[r2SCAN+rVV10] Li5Ni3N3 [P-62m]: average volume per atom = 11.2 Å^3/atom
[r2SCAN] Ag5Au3S4 [R-3m]: average volume per atom = 20.4 Å^3/atom
[r2SCAN] InZrS2 [R-3m]: average volume per atom = 24.0 Å^3/atom
[r2SCAN] Cu2ZrSeS2 [Pmma]: average volume per atom = 19.0 Å^3/atom
[r2SCAN] lithium tetrafluoroborate (LiBF4) [P3121]: average volume per atom = 12.2 Å^3/atom [lab value: volume 12.67 Å³/atom (200 K, diffraction)]
[r2SCAN] Hf5CN4 [R-3m]: average volume per atom = 11.8 Å^3/atom
[r2SCAN+rVV10] Rb2Cu2TiSe4 [C222]: average volume per atom = 25.1 Å^3/atom
[r2SCAN+rVV10] LiGeSiAs3 [Cc]: average volume per atom = 21.9 Å^3/atom
[HSE06] ZnAsP [P21]: average volume per atom = 22.6 Å^3/atom
[r2SCAN] Li2CuP [P63/mmc]: average volume per atom = 13.4 Å^3/atom [lab value: volume 13.67 Å³/atom (150 K, diffraction)]
[HSE06] NaAuI2 [Pmmn]: average volume per atom = 39.5 Å^3/atom
[r2SCAN] HfZrSeS5 [Pm]: average volume per atom = 22.0 Å^3/atom
[r2SCANh] Ca2AlVO6 [P21/c]: average volume per atom = 10.2 Å^3/atom
[HSE06+D3] KSnAs [R3m]: average volume per atom = 29.7 Å^3/atom [lab value: KSnAs (P63mc): volume 31.21 Å³/atom (diffraction)]
[r2SCAN+rVV10] bismuth selenobromide (BiSeBr) [Pnma]: average volume per atom = 29.8 Å^3/atom
[r2SCAN+rVV10] Cs2Bi2GeTe5 [R3m]: average volume per atom = 37.3 Å^3/atom
[r2SCAN+rVV10] SrTiN2 [P4/nmm]: average volume per atom = 14.4 Å^3/atom
[r2SCAN+rVV10] Sn5SiO4(PO4)2 [Iba2]: average volume per atom = 16.1 Å^3/atom
[r2SCAN] zircon-type terbium arsenate: average volume per atom = 13.2 Å^3/atom [lab value: volume 13.33 Å³/atom (diffraction)]
[r2SCAN] BNH2 [R3m]: average volume per atom = 6.6 Å^3/atom [lab value: BNH2 (P43212): volume 10.14 Å³/atom (diffraction)]
[r2SCAN] CsAgHg3O4 [P-42m]: average volume per atom = 22.1 Å^3/atom
[r2SCAN] YbCd2 [P6/mmm]: average volume per atom = 24.6 Å^3/atom
[r2SCAN+rVV10] Pb2PaO4Cl [P4/mmm]: average volume per atom = 16.9 Å^3/atom
[r2SCAN] Zr3CoIr2Sn3 [P-62m]: average volume per atom = 18.6 Å^3/atom
[r2SCAN] Li2Mg2In [I4/m]: average volume per atom = 19.6 Å^3/atom
[r2SCAN] Cu2Be [P-3m1]: average volume per atom = 10.4 Å^3/atom
[r2SCAN] NaThS2 [R-3m]: average volume per atom = 23.9 Å^3/atom
[r2SCAN] Sr2Al2SnSi [Pmm2]: average volume per atom = 27.1 Å^3/atom
[HSE06] OsB [P-6m2]: average volume per atom = 10.2 Å^3/atom
[PBEsol] Pd2B [I41/amd]: average volume per atom = 12.5 Å^3/atom [lab value: Pd2B (Pnnm): volume 12.47 Å³/atom (diffraction)]
[r2SCAN] UTiNb2O10 [Fddd]: average volume per atom = 13.6 Å^3/atom [lab value: volume 13.14 Å³/atom (diffraction)]
[r2SCAN] TlIn5S8 [Cm]: average volume per atom = 24.1 Å^3/atom